First-principles data

Task: estimate the r2SCAN+rVV10 result for Sr2PtGe (space group Amm2).
Answer: bulk modulus 48 GPa

Task: estimate the r²SCAN result for Ta2Ir5Si (space group Pmm2).
Answer: formation energy per atom -0.70 eV per atom

Q: What does r2SCAN+rVV10 give for ScNiZn3Bi4 (space group P3)?
A: The formation energy per atom is -0.20 eV per atom.

Task: estimate the r2SCAN+rVV10 result for Ge2SeS (space group P21/m).
Answer: magnetic moment 0.00 μB/atom

Task: estimate the r²SCAN result for the (010) surface of TlAuO2 (space group Cmcm).
Answer: surface energy per unit area 0.16 J/m2

Q: What does r2SCAN+rVV10 give for Cu(OH)Br (space group I4/mmm) (remark: the magnetic order is undecided)?
A: The maximum local magnetic moment is 0.46 μ_B, the magnetization is 0.18 T, the magnitude of the spin polarization at the Fermi level is 53 % and the ferromagnetic stabilization energy relative to the lowest competing magnetic order is 9 meV per magnetic atom.

Task: estimate the r2SCAN+rVV10 result for ScAlP (space group P4/nmm).
Answer: formation energy per atom -1.10 eV per atom

Task: estimate the r2SCAN+rVV10 result for Zr3P6O17F8 (space group P21/m).
Answer: magnetic moment 0.00 μB/atom

Q: What does r2SCAN+rVV10 give for La2SiN2S2 (space group P-1)?
A: The formation energy per atom is -1.89 eV per atom.

Task: estimate the r2SCAN+U result for La2CuFeO5 (space group P-6m2).
Answer: maximum local magnetic moment 3.77 μ_B, magnetization 0.00 T and ferromagnetic stabilization energy relative to the lowest competing magnetic order -104 meV per magnetic atom

Q: What does r²SCAN give for cadmium polonide (space group P63mc)?
A: The V/N is 38.5 Å^3/atom.
Experimentally, CdPo (F-43m) has a volume of 37.01 Å³/atom (diffraction).

Task: estimate the r2SCAN+U result for Na7TaMo4Tc3O24 (space group P1).
Answer: calculated band gap 0.07 eV

Task: estimate the r2SCAN0 result for SiO2 (space group Pa-3).
Answer: calculated band gap 8.68 eV
In the lab, SiO2 (P3221) shows an optical gap of 9.65 eV (low-loss EELS onset).

Task: estimate the HSE result for RbBaAs (space group F-43m).
Answer: calculated minimum direct energy gap 1.83 eV

Task: estimate the r²SCAN result for Ba2C (space group P21/c).
Answer: V/N 36.0 Å^3/atom

Q: What does r2SCAN+rVV10 give for Cu2HgRuSe4 (space group P21)?
A: The crystallographic density D_x is 7.85 g/cm^3, the energy above the convex hull of competing phases is 57 meV per atom, the atomisation energy per atom is 3.58 eV per atom and the total density of states (TDOS) at E_F is 0.09 per eV per atom.

Q: What does r2SCAN+rVV10 give for Co2Sc2Se5 (space group Cm)?
A: The crystallographic density D_x is 4.94 g/cm^3, the energy above the convex hull of competing phases is 35 meV per atom and the atomisation energy per atom is 4.74 eV per atom.

Q: What does r²SCAN give for Ba2ZnZrS5 (space group Cmc21)?
A: The V/N is 25.2 Å^3/atom.

Q: What does r²SCAN give for alpha-Na2MgPb?
A: The V/N is 28.3 Å^3/atom.
When it is measured, the volume is 28.75 Å³/atom (293 K, diffraction).

Q: What does r2SCAN+rVV10 give for TaBF8 (space group P-1)?
A: The V/N is 12.8 Å^3/atom.

Task: estimate the r2SCAN+U result for Ni3(AsO4)2 (space group R-3m).
Answer: magnetic moment 0.00 μB/atom

Q: What does r2SCAN+rVV10 give for WBi (space group P-3m1)?
A: The formation energy per atom is 0.06 eV per atom.

Q: What does r²SCAN give for Ba2WS5 (space group I4mm)?
A: The magnetic moment is 0.00 μB/atom.

Q: What does r²SCAN give for CrTa5N3 (space group Cm)?
A: The magnetic moment is 0.00 μB/atom.

Q: What does r²SCAN give for LaGa3O6 (space group Pna21)?
A: The formation energy per atom is -2.46 eV per atom.

Task: estimate the r²SCAN result for a (100) slab of Pt2MoO7 (space group C2).
Answer: ionization potential (IP) 7.07 eV

Q: What does r²SCAN give for a (0001) slab of Tl6IrO12 (space group R-3)?
A: The surface energy per unit area is 0.53 J/m2.

Task: estimate the r²SCAN result for YMnScS4 (space group Imma).
Answer: V/N 22.8 Å^3/atom

Task: estimate the r2SCAN+rVV10 result for Pd3SnO5 (space group C2/c).
Answer: formation energy per atom -0.85 eV per atom

Q: What does r2SCAN+U give for o-erbium manganite?
A: The formation energy per atom is -3.08 eV per atom.

Q: What does r2SCANh give for Li7CdMn6S7Br7 (space group P3)?
A: The magnetic moment is 0.00 μB/atom.

Q: What does HSE give for FeGa2Ru3O12 (space group Cmm2)?
A: The maximum local magnetic moment is 1.88 μ_B and the magnetization is 0.00 T.